DFT results

t-Te | PET-OMat-S (machine-learned potential) (remark: doubtful: it relaxed to a cell whose proportions differ from the given one's by over 8%) | atomic volume 35 Å³/atom; vs measured: volume 33.94 Å³/atom (diffraction)
Br2ClLa (Pm) | GGA-PBE | atomic volume 31 Å³/atom
orthorhombic InLiSe2 | GGA-PBE | atomic volume 27 Å³/atom
SSn (Pnma) | GGA-PBEsol | atomic volume 23 Å³/atom; vs measured: volume 24.31 Å³/atom (diffraction)
α-quartz GeO2 (P3_221) | r²SCAN | atomic volume 14 Å³/atom; vs measured: volume 13.53 Å³/atom (diffraction)
CuAlTe2 (I-42d) | PET-OMat-S (machine-learned potential) | atomic volume 28 Å³/atom
Cd4S3Se (Cm) | PET-OMAD-S (machine-learned potential) | atomic volume 26 Å³/atom
C2NbTa (R-3m) | PET-MAD-S 1.6 (machine-learned potential) | atomic volume 11 Å³/atom